{"compound": "Ca4Zn2N2BiSb", "space_group": "P4/mmm", "system": "+3% shear strain between [001] and [110]", "method": "HSE06 hybrid DFT", "density of states within about 0.2 eV of the Fermi level [states/eV per atom]": 0.066}
{"compound": "CeNi", "space_group": "#63", "system": "uniaxial strain ε = +1% along [010]", "method": "WC", "density of states within about 0.2 eV of the Fermi level [states/eV per atom]": 2.521, "mean Fermi velocity [10⁵ m/s]": 1.385}
{"compound": "La2CuO4", "space_group": "#139", "system": "keeping the Nd2CuO4 lattice", "method": "DFT (PBEsol)", "density of states within about 0.2 eV of the Fermi level [states/eV per atom]": 0.207}
{"compound": "fct CoPt", "method": "r2SCAN meta-GGA", "density of states within about 0.2 eV of the Fermi level [states/eV per atom]": 0.759, "mean Fermi velocity [10⁵ m/s]": 4.577, "spin polarisation near the Fermi level [%]": -64.96, "largest spin moment on one atom [μB]": 2.208, "experiment": "ordered moment = 1.7 μB (for Co, on a powder)"}
{"compound": "Pd3Se4", "space_group": "#12", "system": "uniaxial [100] strain of -1.5%, laterally clamped", "method": "DFT (PBEsol)", "density of states within about 0.2 eV of the Fermi level [states/eV per atom]": 0.441, "energy relative to the unstrained cell [meV/atom]": 1.707, "uniaxial stress, positive in tension [GPa]": -1.942}
{"compound": "Ru3AgCo3", "space_group": "R3m", "method": "DFT (PBEsol)", "density of states within about 0.2 eV of the Fermi level [states/eV per atom]": 1.267, "spin polarisation near the Fermi level [%]": -16.99, "largest spin moment on one atom [μB]": 1.505}
{"compound": "DyNi2Pb", "space_group": "#225", "method": "DFT-LDA", "density of states within about 0.2 eV of the Fermi level [states/eV per atom]": 2.675, "mean Fermi velocity [10⁵ m/s]": 1.190, "spin polarisation near the Fermi level [%]": -71.96, "largest spin moment on one atom [μB]": 5.183}
{"compound": "Ga3PAs2", "space_group": "P-3m1", "method": "r2SCAN meta-GGA", "density of states within about 0.2 eV of the Fermi level [states/eV per atom]": 0.440}
{"compound": "WC", "space_group": "#194", "method": "BEEF-vdW", "density of states within about 0.2 eV of the Fermi level [states/eV per atom]": 0.289, "mean Fermi velocity [10⁵ m/s]": 3.537, "energy relative to the P4/nmm structure [meV/atom]": -213.7}
{"compound": "GeWS2Se2", "space_group": "C2/m", "method": "rVV10", "density of states within about 0.2 eV of the Fermi level [states/eV per atom]": 0.423}
{"compound": "LaYFe2CSi2", "space_group": "Cm", "system": "-1.2% uniaxial strain along [010]", "method": "HSE06 hybrid DFT", "density of states within about 0.2 eV of the Fermi level [states/eV per atom]": 0.248, "energy relative to the unstrained cell [meV/atom]": 1.629, "uniaxial stress, positive in tension [GPa]": -2.668}
{"compound": "Pd7Ge", "space_group": "#225", "system": "(001) in-plane biaxial strain of +2.4%", "method": "DFT (PBEsol)", "density of states within about 0.2 eV of the Fermi level [states/eV per atom]": 1.276, "energy relative to the unstrained cell [meV/atom]": 5.494, "mean in-plane stress, positive in tension [GPa]": 2.462}
{"compound": "ordered TaW0.5Mo0.5N2", "space_group": "#156", "system": "at 4 GPa", "method": "r2SCAN-L", "density of states within about 0.2 eV of the Fermi level [states/eV per atom]": 0.308}
{"compound": "Sc3Mn2Ag", "space_group": "#123", "method": "rev-vdW-DF2", "density of states within about 0.2 eV of the Fermi level [states/eV per atom]": 1.133, "spin polarisation near the Fermi level [%]": -63.06, "largest spin moment on one atom [μB]": 1.788}
{"compound": "La3BiSe2", "space_group": "#164", "system": "at 1.5 GPa", "method": "DFT (PBEsol)", "density of states within about 0.2 eV of the Fermi level [states/eV per atom]": 0.470}
{"compound": "NiPtPdCu", "space_group": "#216", "method": "DFT (PBEsol)", "density of states within about 0.2 eV of the Fermi level [states/eV per atom]": 1.188, "mean Fermi velocity [10⁵ m/s]": 2.124, "spin polarisation near the Fermi level [%]": -53.80, "largest spin moment on one atom [μB]": 0.812}
{"compound": "Ca2Ag", "space_group": "P-62m", "method": "SCAN", "remark": "doubtful", "density of states within about 0.2 eV of the Fermi level [states/eV per atom]": 0.604}
{"compound": "Mo3P2", "space_group": "#127", "method": "DFT (PBEsol)", "density of states within about 0.2 eV of the Fermi level [states/eV per atom]": 0.787}
{"compound": "WCu4", "space_group": "#87", "method": "HSE06 hybrid DFT", "density of states within about 0.2 eV of the Fermi level [states/eV per atom]": 0.459}
{"compound": "SrO4", "space_group": "#10", "system": "keeping the CaO4 lattice", "method": "DFT-LDA", "density of states within about 0.2 eV of the Fermi level [states/eV per atom]": 0.905}
{"compound": "Ta4FeIr3", "space_group": "#139", "method": "r2SCAN-L", "density of states within about 0.2 eV of the Fermi level [states/eV per atom]": 0.885}
{"compound": "TiAl3-type Pd3In", "space_group": "#139", "system": "(001) in-plane biaxial strain of -1%", "method": "r2SCAN meta-GGA", "density of states within about 0.2 eV of the Fermi level [states/eV per atom]": 0.412, "mean Fermi velocity [10⁵ m/s]": 6.502, "energy relative to the unstrained cell [meV/atom]": 1.208, "mean in-plane stress, positive in tension [GPa]": -1.153}
{"compound": "ZnAl2GeO6", "space_group": "#123", "method": "LAK", "density of states within about 0.2 eV of the Fermi level [states/eV per atom]": 0.161}
{"compound": "Mn2PtIn3", "space_group": "P4/mmm", "method": "DFT (PBEsol)", "density of states within about 0.2 eV of the Fermi level [states/eV per atom]": 0.608, "spin polarisation near the Fermi level [%]": -0.68, "largest spin moment on one atom [μB]": 2.919}